Computed values

Within LAK, HfZr2SiC4 (space group P3m1) is found to have a calculated band gap of 1.21 eV. Within BEEF-vdW, Ge3Sn (space group P3m1) is found to have a density of states within about 0.2 eV of the Fermi level of 0.170 states/eV per atom. Within WC, Sr2CuO4 (space group I4/mmm) is found to have a density of states within about 0.2 eV of the Fermi level of 0.592 states/eV per atom. Within PBEsol, ZrNb2Pd3Zn6 (space group Imm2) is found to have an elastic Debye temperature of 263.1 K. Within PBEsol, Sc2Al2GeO8 (space group C2/m) is found to have a hole mass (harmonic mean over directions) of 1.694 m_e, a shear modulus (Hill average) of 70.48 GPa, a Young's modulus (Hill average) of 183.6 GPa, a highest zone-centre vibration of the computed cell of 767.5 cm⁻¹, a Poisson's ratio (Hill average) of 0.303 and a longitudinal speed of sound in a polycrystal of 7.707 km/s. Within PBEsol, Li2CdPbO4 (space group I-42m) is found to have an energy of formation of -1.37 eV per atom. L21 ZrCu2In was studied in PBEsol, where its volume equals 15.9 Å³ per atom. Experimentally, it has a volume of 16.15 Å³/atom (diffraction). KZrF5 (space group Immm) (-1.5% biaxial strain in the (001) plane, other dimensions held) was studied in HSE06+BSE, where its binding energy of the lowest direct exciton equals 3.572 eV, its energy of the lowest bright exciton equals 6.844 eV and its refractive index at 589 nm with excitons equals 1.455. Sr6SnSiNF (space group F-43m) was studied in SG4, where its longitudinal speed of sound in a polycrystal equals 4.460 km/s, its transverse speed of sound in a polycrystal equals 2.787 km/s and its elastic Debye temperature equals 305.0 K. Pd2AgZn (space group Fm-3m) (at 12 GPa) was studied in r2SCAN, where its density of states within about 0.2 eV of the Fermi level equals 0.164 states/eV per atom and its mean Fermi velocity equals 10.57 10⁵ m/s. ZrNb3N4 (space group I4/mmm) was studied in PBEsol, where its density of states within about 0.2 eV of the Fermi level equals 0.454 states/eV per atom. PdPt3 (space group I4/mmm) was studied in r²SCAN+SOC, where its density of states within about 0.2 eV of the Fermi level equals 1.602 states/eV per atom and its mean Fermi velocity equals 2.887 10⁵ m/s. Within PET-OMAD-S (machine-learned potential), Heusler TaNi2Ga (remark: without LO-TO splitting) is found to have a top optical phonon of 198 cm⁻¹. Fe6MnPdB4 (space group Amm2) was studied in r2SCAN, where its calculated band gap equals 0.00 eV. Within PBEsol, Al2PTaO8 (space group Cmmm) is found to have an energy of formation of -2.64 eV per atom. Within PBEsol, Cd3Sn3S4Se2 (space group P3m1) (on the lattice of Pb3Sn3S4Se2) (remark: doubtful: the cells may differ in a second way, such as a distortion that only some of them made, so their differences needn't come from the stated change) is found to have a lowest optical phonon at the zone centre (negative if imaginary) of -47.02 cm⁻¹.